At the DFT (PBEsol) level, the (001) surface of HfTe2 (Fd-3m) (14.1 Å film) shows a γ$_{surf}$ of 0.47 J/m².

At the DFT (LDA) level, a 2D slab of 3R-molybdenum disulfide (1 ML) shows an E$_{vac}$ − E$_{CBM}$ of 4.38 eV. In experiments on MoS2 (P63/mmc), the electron affinity is 4 eV.

According to SevenNet-0 (machine-learned potential), the (11$\bar{2}$0) face of trigonal C1 N1 Nb1 V1 (P3m1) (7.2 Å thick) has a γ$_{surf}$ of 2.05 J/m².

At the DFT (PBEsol) level, the (010) face of orthorhombic Ge1 O4 Sn1 (Cmmm) (6.6 Å thick) shows a calculated lowest direct band-gap energy E$_{dir}$ of 1.342 eV.

At the DFT (PBE) level, monoclinic Y$_{2}$ScInN$_{4}$ (yttrium scandium indium nitride) (Cm) (remark: without LO-TO splitting) shows a top zone-centre optical mode of 570 cm⁻¹.

According to PBE+D3(BJ), Mg2SO (P4/mmm) has a calculated energy band gap of 3.07 eV.

At the DFT (PBEsol) level, monoclinic Ag1 As1 O2 (C2) shows a cell volume per atom of 16.2 Å^3/atom.

According to LDA (VWN), Sn substituting for Sc in rock-salt ScN (Fm-3m) (1 in 16) has a N(E) within ~0.4 eV of E$_{F}$ of 0.075 states/eV per atom.

According to DFT (PBEsol), the (110) surface of Heusler MnRh2Ge (Fm-3m) (8.5 Å film) has a calculated energy band gap of 0.00 eV.

According to DFT (PBEsol), F on the O site (FO) (site 4 of 4) in monoclinic HZO (Pc) (site fraction 1/16) has a lattice constant a of 5.133 Å, a cell parameter along the b axis of 5.175 Å, a c-axis length of 5.304 Å, a mean distance between the dopant and its 3 nearest neighbours of 2.187 Å and a relative change in volume per atom of 0.692 %.

At the DFT (PBEsol) level, cubic intermetallic GdZn (Pm$\bar{3}$m) shows a formation energy per atom of -0.35 eV/atom.

According to DFT (LDA), a 2D slab of monoclinic Ge2 S1 Se1 (P2$_{1}$/m) (3 monolayers) has an ionisation energy of 4.94 eV. Experimentally, Ge2 S1 Se1 (alloy, Pnma) has an ionisation energy of 5.6 eV (XPS).

At the DFT (PBEsol) level, the (0001) face of 4H-germanium (P6$_{3}$/mmc) (H-terminated 13.2 Å slab) shows an ionisation energy of 4.28 eV.

According to DFT (LDA), BiTaO4 (Pmn21) (remark: doubtful: it includes the strain energy of another functional's geometry) has a formation energy per atom of -2.50 eV/atom.

According to DFT (r2SCAN), the (11$\bar{2}$0) face of rhombohedral Ge1 Sb2 Se4 (R$\bar{3}$m) (5.7 Å thick) (remark: doubtful: the cell's symmetry or starting geometry may have kept it from a lower structure) has a work function φ of 5.26 eV.

At the PBE+D4 level, the (110) face of cubic copper(II) selenide (F$\bar{4}$3m) (3.8 Å thick) shows a N(E) within ~0.2 eV of E$_{F}$ of 1.165 states/eV per atom.

At the DFT (PBEsol) level, orthorhombic cadmium sulfate (Cmcm) shows a harmonic mean of the directional hole effective masses of 3.133 m_0.

At the SevenNet-l3i5 (machine-learned potential) level, Sn on the Ti site (SnTi) (site 2 of 2) in monoclinic ZrTi$_{2}$H$_{3}$ (zirconium titanium hydride) (Pm) (site fraction 1/8) shows a ΔE$_{sub}$ of 0.01 eV.

At the r2SCAN+D3(BJ) level, alpha-silicon nitride (remark: doubtful: it includes the strain energy of another functional's geometry) shows a formation energy per atom of -1.38 eV/atom. Experiment gives it a formation enthalpy of -828.7 kJ/mol (powder, 298.15 K, fluorine combustion calorimetry).

According to SevenNet-l3i5+D3(BJ) (machine-learned potential), BaYbPBr (R3m) has a formation energy per atom of -1.66 eV/atom.

According to DFT (PBEsol), a neutral Mn vacancy (VMn) in tetragonal intermetallic MnFePd$_{3}$Ni$_{3}$ (P$\bar{4}$m2) (32-atom host supercell) has an average outward breathing displacement of the defect's nearest neighbours of -0.024 Å and a maximum atomic displacement in the host lattice of 0.080 Å.

According to DFT (PBEsol), neutral antisite Pb on the Cd sublattice (PbCd) in rhombohedral PbCdTe$_{2}$ (lead cadmium telluride) (R$\bar{3}$m) (28-atom host supercell) has a N(E) within ~0.4 eV of E$_{F}$ of 0.147 states/eV per atom.

At the DFT (r2SCAN) level, Heusler MnFe$_{2}$Si (remark: doubtful: the average over energy may be far from the value at the Fermi level itself, and can even change the other way) shows a N(E) within ~0.4 eV of E$_{F}$ of 0.723 states/eV per atom.

At the DFT (LDA) level, a 2D slab of rhombohedral antimony telluride (R$\bar{3}$m) (2 monolayers) shows a calculated energy band gap of 0.41 eV. Measurements on bulk Sb2Te3 (R-3m) find a band gap of 0.28 eV.

According to PET-OMat-S (machine-learned potential), CoPdNi (I4mm) has a formation energy per atom of 0.02 eV/atom.

According to DFT (PBEsol), the (100) face of monoclinic intermetallic Fe$_{3}$Ni$_{2}$ (C2/m) (17.4 Å thick) has a work function φ of 4.42 eV.

According to PET-OMAD-S (machine-learned potential), the (010) face of orthorhombic C1 N1 Ti2 (Cmmm) (10.6 Å thick) has a γ$_{surf}$ of 1.70 J/m².

At the DFT (PBE) level, the (110) surface of α-Sn (Fd-3m) (11.6 Å film, hydrogen-capped) shows an E$_{vac}$ − E$_{CBM}$ of 4.45 eV.

According to DFT (r2SCAN), the (010) face of orthorhombic Ge2 Si2 Ta1 W1 (Amm2) (7.0 Å thick) has a N(E) within ~0.2 eV of E$_{F}$ of 0.622 states/eV per atom.

At the DFT (r2SCAN) level, Ga on the Mg site (GaMg) (7-fold site) in trigonal magnesium antimonide (site fraction 1/27) shows a lattice constant a of 4.569 Å, a mean distance between the dopant and its 7 nearest neighbours of 2.965 Å and a relative change in volume per atom of -0.274 %.

According to DFT (PBEsol), ScB12 (Fm-3m) has a lattice constant a of 7.370 Å, a density of 2.899 g/cm^3, an average nearest-neighbor distance of 1.765 Å and a smallest interatomic separation of 1.684 Å. In experiments on ScB12 (Fm-3m), a = 7.422 Å (UB12 type, X-ray powder diffraction) and the density is 2.836 g/cm³ (cubic, X-ray density).

According to PBE+D3(BJ), monoclinic S1 Se1 Sn1 (Cm) has a lattice constant a of 24.45 Å, a cell parameter along the b axis of 3.753 Å and a c-axis length of 6.492 Å.